Simulation summary

Calculations on wurtzite-type AlN with indium substituted on 33.3% of the cation sites ((0001) film, -3% epitaxial strain, one Al32In16N48 SQS supercell) with r2SCAN+rVV10 (remark: not checked against measurements) yield a lattice constant a of 3.144 Å and a lattice constant c of 5.321 Å. Calculations on polar orthorhombic (Pca21) ZrO2 ((011) film at +3% biaxial strain) with DFT (PBEsol) (remark: not checked against measurements) yield a lattice constant a of 5.415 Å, a lattice constant b of 5.062 Å and a lattice constant c of 5.099 Å. Calculations on wz-Zn0.67Mg0.33O with Zr and compensating vacancies on 4.17% and 4.17% of the cation lattice sites, respectively (cell and ions relaxed to zero stress, single Zn28Mg16Zr2O48 SQS cell) with r2SCAN+rVV10 (remark: not checked against measurements) yield a lattice constant a of 3.292 Å and a lattice constant c of 4.992 Å. Calculations on anion-substituted WZ AlN ([P] = 4.17% of anions) (variable-cell relaxation to zero stress, Al48P2N46 supercell) with DFT (PBEsol) (remark: not checked against measurements) yield a lattice constant a of 3.144 Å and a lattice constant c of 5.028 Å. With DFT (LDA), we obtain for layered hexagonal GaN co-doped with 25 cat% Ca and 12.5 cat% Ta, held flat (cell and ions relaxed to zero stress, single Ga30Ca12Ta6N48 SQS cell) (remark: not checked against measurements) a lattice constant a of 3.520 Å and a lattice constant c of 4.527 Å. Calculations on layered hexagonal (held flat) AlN with Gd on 41.7% of the cation sites (stress-free, one quasi-random Al28Gd20N48 cell) with DFT (LDA) (remark: not checked against measurements) yield a lattice constant a of 3.583 Å and a lattice constant c of 4.634 Å. With DFT (PBEsol), we obtain for CaGe (space group Cmcm, no. 63) (with b the longest axis and c the shortest) a lattice constant a of 4.496 Å, a lattice constant b of 10.755 Å and a lattice constant c of 3.969 Å. In experiments on it, a = 4.57, b = 10.832, c = 3.998 Å (single crystal, 200 K, single-crystal X-ray diffraction, on the paper's own axes). Calculations on HfN (space group Fm-3m) with DFT (PBEsol) yield a lattice constant a of 4.504 Å. When it is measured, a = 4.5 Å (NaCl type). Calculations on La-doped layered hexagonal GaN (8.33% of cation sites, layers held flat) (in-plane lattice fixed to that of wurtzite (0001) at +1% biaxial strain, one Ga44La4N48 special quasirandom structure) with DFT (r2SCAN) (remark: not checked against measurements) yield a lattice constant a of 3.289 Å and a lattice constant c of 5.258 Å. Calculations on (Ca, Zr)-codoped w-GaN with Ca on 16.7% and Zr on 16.7% of cation sites (cell and ions relaxed to zero stress, single Ga32Ca8Zr8N48 SQS cell) with r2SCAN+rVV10 (remark: not checked against measurements) yield a lattice constant a of 3.356 Å and a lattice constant c of 5.291 Å. With DFT (PBEsol), we obtain for ferroelectric Pca21-phase Hf0.25Zr0.75O2 with uncompensated V_O (4.69% of O sites) (cell and ions relaxed to zero stress, single Zr24Hf8O61 SQS cell) (remark: not checked against measurements) a lattice constant a of 5.247 Å, a lattice constant b of 5.045 Å and a lattice constant c of 5.032 Å. Calculations on Lu7Te (space group Cmcm) (axes a < b < c) with DFT (r2SCAN) (remark: a lower, magnetic state may exist) yield a lattice constant a of 3.741 Å, a lattice constant b of 12.200 Å and a lattice constant c of 19.727 Å. Measurements on it find a = 3.742, b = 12.278, c = 19.77 Å (diffraction, on the paper's own axes). With DFT (r2SCAN), we obtain for LaPdTl (space group P-62m) a lattice constant a of 7.968 Å and a lattice constant c of 4.033 Å. In experiments on it, a = 7.873, c = 4.027 Å (diffraction). With hybrid DFT (HSE06), we obtain for polar orthorhombic (Pca21) ZrO2 with Ca on 3.12% of the cation sites and compensating vacancies on 1.56% of the O sites (cell and ions relaxed to zero stress, single Zr31CaO63 SQS cell) (remark: not checked against measurements) a lattice constant a of 5.270 Å, a lattice constant b of 5.062 Å and a lattice constant c of 5.102 Å. Calculations on In4Sr (space group I4/mmm, no. 139) with DFT (r2SCAN) yield a lattice constant a of 4.912 Å and a lattice constant c of 12.114 Å. Calculations on layered hexagonal AlN co-doped with 25 cat% Zn and 25 cat% Ti, held flat (cell and ions relaxed to zero stress, single Al24Zn12Ti12N48 SQS cell) with r2SCAN+rVV10 (remark: not checked against measurements) yield a lattice constant a of 3.371 Å and a lattice constant c of 4.276 Å. With DFT (LDA), we obtain for wurtzite AlN with La on 8.33% of the cation sites ((0001) film at 0% biaxial strain, one quasi-random Al44La4N48 cell) (remark: not checked against measurements) a lattice constant a of 3.162 Å and a lattice constant c of 5.038 Å. With DFT (PBEsol), we obtain for (In, Y)-codoped w-AlN with In on 16.7% and Y on 16.7% of cation sites (cell and ions relaxed to zero stress, single Al32In8Y8N48 SQS cell) (remark: not checked against measurements) a lattice constant a of 3.293 Å and a lattice constant c of 5.209 Å. With r2SCAN+rVV10, we obtain for wz-AlN with Si and compensating vacancies on 6.25% and 2.08% of the cation lattice sites, respectively ((0001) film, 0% epitaxial strain, one Al44Si3N48 SQS supercell) (remark: not checked against measurements) a lattice constant a of 3.095 Å and a lattice constant c of 4.966 Å. With DFT (PBEsol), we obtain for a (111) superlattice of perovskite SrTiO3 and CaHfO3 (2 and 2 cation planes in turn, stress-free, space group R3, pseudocubic axes a ≤ b ≤ c) (remark: not checked against measurements) a lattice constant a of 3.958 Å, a lattice constant b of 3.958 Å, a lattice constant c of 3.958 Å, a volume per formula unit of 62.00 Å³, a mean bond angle at the anions that join octahedra of 156.7 degrees and a largest deviation of a cell angle from 90° of 0.7 degrees. Calculations on Sc-doped layered hexagonal GaN (4.17% of cation sites, layers held flat) (cell and ions relaxed to zero stress, single Ga46Sc2N48 SQS cell) with DFT (PBEsol) yield a lattice constant a of 3.325 Å and a lattice constant c of 4.696 Å. With DFT (PBEsol), we obtain for anatase-phase TiO2 with 1 Ti replaced by Pb and 2 O replaced by F in a cell of 8 formula units (lowest-energy configuration found, relaxed to zero stress, space group P-42m, parent anatase axes with a ≤ b) (remark: not checked against measurements) a lattice constant a of 3.789 Å, a lattice constant b of 3.789 Å, a lattice constant c of 10.548 Å and a volume per formula unit of 37.86 Å³. With DFT (LDA), we obtain for Ruddlesden-Popper Sr5Ti4O13 ((001) film at +3% biaxial strain, space group Cmc21, the ideal Ruddlesden-Popper cell's axes a ≤ b) (remark: not checked against measurements) a lattice constant a of 3.963 Å, a lattice constant b of 3.963 Å, a lattice constant c of 34.694 Å, a volume per formula unit of 272.49 Å³ and a mean bond angle at the anions that join octahedra of 169.2 degrees. Calculations on polar orthorhombic (Pca21) Hf0.5Zr0.5O2 with Gd on 6.25% of the cation sites and F on 3.12% of the anion sites (stress-free, one quasi-random Hf15Zr15Gd2O62F2 cell) with DFT (LDA) (remark: not checked against measurements) yield a lattice constant a of 5.218 Å, a lattice constant b of 5.019 Å and a lattice constant c of 5.044 Å. With r2SCAN+rVV10, we obtain for wurtzite GaN with Fe on 25% of the cation sites (stress-free, one quasi-random Ga36Fe12N48 cell) (remark: not checked against measurements; an electronic state is unsure) a lattice constant a of 3.194 Å and a lattice constant c of 5.184 Å. Calculations on (Zn, Si)-codoped w-AlN with Zn on 8.33% and Si on 8.33% of cation sites ((0001) film, +3% epitaxial strain, one Al40Zn4Si4N48 SQS supercell) with DFT (LDA) (remark: not checked against measurements) yield a lattice constant a of 3.177 Å and a lattice constant c of 4.858 Å. Calculations on Zr-doped anatase TiO2 (2 Zr replacing Ti per 8 f.u.) (one SQS realization, zero-stress geometry, s.g. P-1, axes in the parent anatase setting with a ≤ b) with DFT (LDA) (remark: not checked against measurements) yield a lattice constant a of 3.792 Å, a lattice constant b of 3.796 Å, a lattice constant c of 9.800 Å, a volume per formula unit of 35.27 Å³ and a largest deviation of a cell angle from 90° of 0.4 degrees. With DFT (PBEsol), we obtain for (Ca, Zr)-codoped w-AlN with Ca on 16.7% and Zr on 16.7% of cation sites ((0001) film, +2% epitaxial strain, one Al32Ca8Zr8N48 SQS supercell) (remark: not checked against measurements) a lattice constant a of 3.376 Å and a lattice constant c of 5.014 Å. With DFT (PBEsol), we obtain for perovskite SrTiO3 with 4 Ba for Sr in 8 formula units (one quasi-random cell, (001) film clamped to the lattice of LaNiO3, space group P42mc, pseudocubic axes a ≤ b) (remark: not checked against measurements; functionals give different forms of the perovskite cell; for one orientation of the dopants) a lattice constant a of 3.796 Å, a lattice constant b of 3.796 Å, a lattice constant c of 4.272 Å, a volume per formula unit of 61.55 Å³ and a mean bond angle at the anions that join octahedra of 165.8 degrees. With hybrid DFT (HSE06), we obtain for wurtzite-type AlN with scandium substituted on 12.5% of the cation sites (cell and ions relaxed to zero stress, single Al42Sc6N48 SQS cell) a lattice constant a of 3.162 Å and a lattice constant c of 4.991 Å. Calculations on (Zn, Hf)-codoped w-GaN with Zn on 12.5% and Hf on 12.5% of cation sites (cell and ions relaxed to zero stress, single Ga36Zn6Hf6N48 SQS cell) with DFT (PBEsol) (remark: not checked against measurements) yield a lattice constant a of 3.245 Å and a lattice constant c of 5.206 Å. With DFT (LDA), we obtain for Si,C-codoped wurtzite AlN with 4.17% of the cation sites occupied by Si and 4.17% of the anion sites by C (cell and ions relaxed to zero stress, single Al46Si2C2N46 SQS cell) (remark: not checked against measurements) a lattice constant a of 3.089 Å and a lattice constant c of 4.946 Å.